Calculated properties

| Formula | Symmetry | Case | Method | Result | measured |
|---|---|---|---|---|---|
| L10 NiFe | P4/mmm | - | HISS | D(E) averaged from about 0.2 eV below to about 0.2 eV above E<sub>F</sub> 0.434 states/eV per atom; spin polarization ratio near the Fermi energy -53.41 %; maximum site-projected spin moment 3.268 μ_B | NiFe (alloy, Fm-3m): ordered moment 2.6 μB (for Fe, neutron diffuse scattering) |
| GdBi<sub>2</sub>O<sub>4</sub>Cl | P4/mmm | -3% biaxial strain in the (001) plane, other dimensions held | GGA-PBEsol | ⟨d<sub>NN</sub>⟩ 2.347 Å; d<sub>min</sub>(Bi–first shell) 2.196 Å; distance from Bi to its farthest first-shell neighbor 2.196 Å | - |